When CdZn4S5 (cadmium zinc sulfide) (P3m1) is calculated with GW (G0W0 from r2SCAN), the calculated band-gap energy is 2.91 eV. When CdZn4S5 (alloy, F-43m) is measured, the band gap is 3.25 eV (film, 190 nm, optical absorption).
When MnP-type RhAs is calculated with DFT (r2SCAN), the formation energy from the elements is -0.52 eV atom⁻¹.
When CsSb2Br5Cl2 (Fmm2) is calculated with r2SCAN+rVV10, the mass per unit volume is 4.00 g/cc and the cohesive energy per atom is 2.69 eV atom⁻¹.
We ran r2SCAN with independent particles and HSE06's gap, where absorption reaches 1 per μm on NaNbMoO6 (sodium niobium molybdenum oxide) (R3) (remark: by direct transitions alone, 0.13 eV above the indirect gap) and found that its threshold energy hν for an absorption coefficient of 1 per micron is 3.77 eV.
We ran r2SCAN+rVV10 on Ga2GeSe2 (P3m1) and found that its net magnetic moment μ is 0.00 μB/atom.
When Cd7Te6I2 (P-4m2) is calculated with r2SCAN+rVV10, the m_h* along the heaviest direction is 6.54 m_e, the energy separation between the highest and second-highest valence bands at the VBM k-point is 0.00 eV, the closest approach in energy of the next band to the lowest conduction band in the vicinity of the CBM is 0.70 eV, the smallest energy separation to the next band among states near the valence band maximum is 0.00 eV and the mean conduction-band effective mass parallel to the layers is 0.13 m_e.
When Cu3Ga4Ge (I4/mcm) is calculated with DFT (r2SCAN), the mass per unit volume is 7.40 g/cc, the energy above the convex hull of competing phases is 241 meV/atom, the cohesive energy per atom is 3.22 eV atom⁻¹ and the electronic density of states at the Fermi level N(E_F) is 0.34 per eV per atom.
We ran the learned potential PET-MAD, at its own relaxed structure and not DFT's on La2LuAl (Cmcm) and found that its equilibrium volume predicted by a machine-learned interatomic potential is 27.80 Å³ per atom, its formation energy from a machine learning potential at its own optimized geometries is -0.241 eV atom⁻¹ and its formation energy with respect to competing phases, with relaxations and energies from the same ML interatomic potential is 25 meV/atom.
We ran r2SCAN, of the electrons alone, at long wavelengths on Pb3RbO3F3 (R3) and found that its linear birefringence is 0.211 and its n is 2.203.
We ran DFT (r2SCAN) on Th2Si (thorium silicide) (I4/m) and found that its mean atomic volume is 27.3 Å³ per atom.
When CsInBr3 (cesium indium bromide) (Fm-3m) is calculated with r2SCAN+rVV10, the net magnetic moment μ is 0.00 μB/atom.
When Na3PO3S (R3c) (gap: G0W0) is calculated with the Bethe-Salpeter equation (on r2SCAN's bands), the BSE binding energy of the lowest singlet exciton is 1.045 eV, the energy offset ΔE of the lowest optically bright exciton from the lowest singlet state is 407 meV, the energy of the first non-dark singlet exciton relative to the lowest singlet is 104 meV, the total oscillator strength f_tot of the first bright exciton is 2.42 per nm³, the oscillator strength of the first bright exciton along its strongest polarization direction is 3.6 per nm³ and the ΔE_ST is 663.1 meV.